Benchmark for C4H4N2O10V4Zn (Cmcm)

Volume. Calculations give 11.27 Å³/atom with r2SCAN+rVV10. Measurements give 11.54 Å³/atom (223 K, diffraction).